crystal	symmetry	case	theory	remark	result	experiment
Ba3ScCo2O9	P-3m1, #164	-	PBEsol	-	density of states within about 0.4 eV of the Fermi level 0.579 states/eV per atom; spin polarisation near the Fermi level -57.11 %; largest spin moment on one atom 1.057 μB	-
RbKPb2Sb2	P3m1, #156	-	r2SCAN	-	formation energy -0.44 eV per atom	-
V2S5 (vanadium(V) sulfide)	P21/m, #11	-	BEEF-vdW	-	density of states within about 0.4 eV of the Fermi level 0.223 states/eV per atom	-
NbAg2	Immm, #71	-	WC	-	volume 16.9 Å³ per atom	-
C6H7BrO3	P1, #1	-	HSE06+D3	-	calculated band gap 6.21 eV	-
Mn2Co4SiGe	P4/mmm, #123	-	MVS	-	density of states within about 0.2 eV of the Fermi level 0.444 states/eV per atom; spin polarisation near the Fermi level 10.76 %; largest spin moment on one atom 3.334 μB	-
LaYSbP	R3m	-	r2SCAN	-	density 5.497 g/cm³; mean distance to the nearest neighbour 2.995 Å; lattice constant a 4.314 Å; lattice constant c 21.40 Å; mean distance from the P site to its 6 nearest neighbours 2.977 Å	-
Zn2Si2SbPAs2	C2, #5	-	PET-OMAD-S (machine-learned potential)	-	volume 21.9 Å³ per atom	-
MnCo2Ga3	P4/mmm, #123	at 8 GPa	PBEsol	-	volume 11.4 Å³ per atom	-
TaCu	Pm-3m	-	HSE06	-	density of states within about 0.2 eV of the Fermi level 0.209 states/eV per atom	-
Mn5B2	C2/c, #15	-	SevenNet-l3i5 (machine-learned potential)	-	formation energy -0.30 eV per atom	-
PdCu4	Immm, #71	-	PBEsol	-	bulk modulus 175 GPa	-
TaW6Co	P4/mmm, #123	-	PBEsol	-	volume 15.4 Å³ per atom	-
Hf4Co2NiPd	Pmm2, #25	-	PET-OMat-S (machine-learned potential)	-	volume 16.7 Å³ per atom	-
SnS2	-	sheet	HSE06@PBE	-	ionization potential 7.37 eV	-
Ti2RuNi2Ag5	P4/mmm, #123	-	r2SCAN	-	formation energy 0.29 eV per atom	-
Ta5Mn4Ni	P4/mmm, #123	under biaxial strain of +2% in the (001) plane	r2SCAN	-	density of states within about 0.2 eV of the Fermi level 0.577 states/eV per atom; energy relative to the unstrained cell 13.98 meV/atom; mean in-plane stress, positive in tension 8.086 GPa	-
InGa5Te3Se3	Cm, #8	under biaxial strain of +0.5% in the (001) plane	r²SCAN+D3(BJ)	-	longest distance from Te to its first shell of neighbours 2.820 Å; strain normal to the (001) plane -0.114 %	-
K4CdCl6 (tetrapotassium cadmium hexachloride)	R-3c, #167	-	HSE06	-	volume 29.6 Å³ per atom	volume 28.19 Å³/atom (diffraction)
Fe6Pt5Ni	Immm, #71	-	PBEsol	-	density of states within about 0.4 eV of the Fermi level 0.784 states/eV per atom; spin polarisation near the Fermi level -27.40 %; largest spin moment on one atom 2.855 μB	-
ScAlBr6	Fm-3m, #225	-	r2SCAN	-	formation energy -1.49 eV per atom	-
C2H5N7O4	P21/c, #14	at 0.5 GPa	r²SCAN+D3(BJ)	without LO-TO splitting	highest zone-center phonon frequency 3427 cm⁻¹	-
ZrPd2In5	I4/mmm, #139	-	PBEsol	-	formation energy -0.42 eV per atom	-
Ga2Al4N5P	P3m1, #156	-	LDA (VWN)	-	density of states within about 0.4 eV of the Fermi level 0.065 states/eV per atom	-